Simulation summary

When Ag3AuCu2Sn2 (Amm2) is calculated with DFT (PBEsol), the lattice constant a is 4.609 Å, the lattice constant b is 5.997 Å, the lattice constant c is 9.802 Å, the density is 10.85 g/cm³ and the mean distance to the nearest neighbour is 2.762 Å.

When triclinic S2 Se3 Te1 Zn6 (P1) (+0.75% axial strain in the [001] direction) is calculated with DFT (r2SCAN), the lattice constant a is 6.896 Å, the lattice constant b is 6.915 Å, the lattice constant c is 6.969 Å, the density is 5.032 g/cm³, the mean distance to the nearest neighbour is 2.395 Å and the shortest distance from Te to its first shell of neighbours is 2.593 Å.

When tetragonal ordered Cs₀.₅K₀.₅NaTe (P4mm) is calculated with DFT (r2SCAN), the lattice constant a is 5.211 Å, the lattice constant c is 8.449 Å, the density is 3.425 g/cm³, the mean distance to the nearest neighbour is 3.357 Å and the mean distance from Na to its 4 nearest neighbours is 3.149 Å.

When Ba2AuAs (Fm-3m) is calculated with DFT (r2SCAN), the lattice constant a is 7.979 Å, the density is 7.147 g/cm³, the mean distance to the nearest neighbour is 3.455 Å and the shortest distance from Au to another atom is 3.455 Å.

We ran HSE06+D3 on ZrSHBr (Cm) and found that its lattice constant a is 3.531 Å, its lattice constant c is 20.06 Å, its density is 4.695 g/cm³, its mean distance to the nearest neighbour is 2.343 Å and its mean distance from Zr to its 3 nearest neighbours is 2.043 Å.

When CoNiCu4 (P4/mmm) is calculated with DFT (r2SCAN), the lattice constant a is 2.476 Å, the lattice constant c is 10.92 Å, the density is 9.218 g/cm³, the mean distance to the nearest neighbour is 2.476 Å and the mean distance from Co to its 12 nearest neighbours is 2.524 Å.

When δ-AuSn (P6₃/mmc) ((0001) in-plane biaxial strain of +1.2%) is calculated with DFT (r2SCAN), the lattice constant a is 4.411 Å, the lattice constant c is 5.542 Å, the density is 11.23 g/cm³, the mean distance to the nearest neighbour is 2.835 Å, the shortest distance from Au to its first shell of neighbours is 2.771 Å and the longest distance from Au to its first shell of neighbours is 2.899 Å. Measurements on unstrained AuSn (NiAs-type hexagonal, P63/mmc) find a = 4.322, c = 5.523 Å (literature experimental structure). Measurements on unstrained AuSn (δ, NiAs type, P63/mmc) find a density of 11.74 g/cm³.

When monoclinic ordered Mg₀.₂₅Zn₀.₂₅Cd₀.₅Te (Cm) ((010) in-plane biaxial strain of -3%) is calculated with DFT (r2SCAN), the lattice constant a is 14.62 Å, the lattice constant b is 4.662 Å, the lattice constant c is 7.636 Å, the density is 5.342 g/cm³, the mean distance to the nearest neighbour is 2.702 Å and the shortest distance from Cd to its first shell of neighbours is 2.794 Å.

When HfZrSSe3 (P1) is calculated with rVV10, the lattice constant a is 3.777 Å, the lattice constant b is 6.538 Å, the lattice constant c is 7.196 Å, the density is 5.912 g/cm³, the mean distance to the nearest neighbour is 2.638 Å and the mean distance from Hf to its 6 nearest neighbours is 2.680 Å.

When monoclinic As3 Ga3 In1 N1 (Pm) (+1.2% axial strain in the [001] direction) is calculated with DFT (r2SCAN), the lattice constant a is 6.327 Å, the lattice constant b is 3.878 Å, the lattice constant c is 6.788 Å, the density is 5.612 g/cm³, the mean distance to the nearest neighbour is 2.233 Å and the shortest distance from N to its first shell of neighbours is 1.970 Å.

We ran DFT (r2SCAN) on Zn2SnSe4 (I-4) (at 1.5 GPa) and found that its lattice constant a is 5.564 Å, its lattice constant c is 11.20 Å, its density is 5.416 g/cm³, its mean distance to the nearest neighbour is 2.462 Å, its shortest distance from Sn to its first shell of neighbours is 2.541 Å and its longest distance from Sn to its first shell of neighbours is 2.541 Å.

We ran DFT (PBEsol) on monoclinic La-Ga compound LaGa (P2₁/m) and found that its lattice constant a is 4.460 Å, its lattice constant b is 4.171 Å, its lattice constant c is 6.112 Å, its density is 6.531 g/cm³, its mean distance to the nearest neighbour is 2.877 Å and its mean distance from Ga to its 2 nearest neighbours is 2.575 Å.